According to HSE06, Hf1 Ta3 Zr4 (space group Cmmm, orthorhombic) has a theoretical band gap of 0.00 eV. At the PBEsol level, Ir6 Mo1 Nb1 (space group P6̄m2, hexagonal) (uniaxial strain ∥ [11̄00]: +2.4%, transverse dimensions constant) shows an energy relative to the unstrained cell of 15.45 meV/atom and a uniaxial stress, positive in tension of 14.06 GPa. At the optB86b-vdW+U level, LaCmBr3Cl3 (space group P-6) shows a magnetic moment of 0.88 μB per atom. At the PBEsol level, Hf1 In1 S2 (space group R3̄m, rhombohedral) shows a volume of 23.3 Å³ per atom. At the WC level, NbPdAg (space group I4mm) shows a mean Fermi velocity of 1.902 10⁵ m/s. At the WC level, Ti2CoPt2Si4 (space group P-3m1) shows a theoretical band gap of 0.00 eV. According to r2SCAN, Ba5Hf4S13 (space group I4/mmm) has a volume of 25.6 Å³ per atom. According to r2SCAN, Ag1 O6 Pd1 Pt2 (space group Cmmm, orthorhombic) (biaxially strained by +0.8% in the (001) plane) has a volume of 11.8 Å³ per atom. At the HSE06 level, Cu8 W1 (space group I4/mmm, tetragonal) shows a theoretical band gap of 0.00 eV. According to r2SCAN, Al1 C3 Hf4 (space group P6₃/mmc, hexagonal) (biaxially strained by -0.5% in the (112̄0) plane) has a strain normal to the (11-20) plane of 0.225 %. According to HSE06, zinc metagermanate ilmenite (+1.5% [11̄00]/[0001] shear strain) has a theoretical band gap of 4.41 eV. According to vdW-DF3-opt2, silver thioaluminate (space group Pna2₁, orthorhombic) (uniaxial [001] strain of +3%) has a theoretical smallest direct gap of 1.867 eV. Measurements on unstrained AgAlS2 (I-42d) find a band gap of 3.13 eV (single crystal, room-temperature gap). At the PET-MAD-S 1.6 (machine-learned potential) level, As2 Au4 Ca1 (space group R3̄m, rhombohedral) shows a bulk modulus of 76 GPa. At the r2SCAN level, tantalum monophosphide (space group I4₁md, tetragonal) shows a formation energy of -1.01 eV per atom. At the rVV10 level, C₁₄H₆Br₂O₂ (space group P1̄, triclinic) (pressure: 8 GPa) shows a volume of 9.2 Å³ per atom. In experiments on C14H6Br2O2 (P-1) at ambient pressure, the volume is 11.91 Å³/atom (100 K, diffraction). At the evGW0@PBEsol level, In7 Te10 (space group R32, rhombohedral) (pressure: 1.5 GPa) shows a theoretical smallest direct gap of 1.765 eV.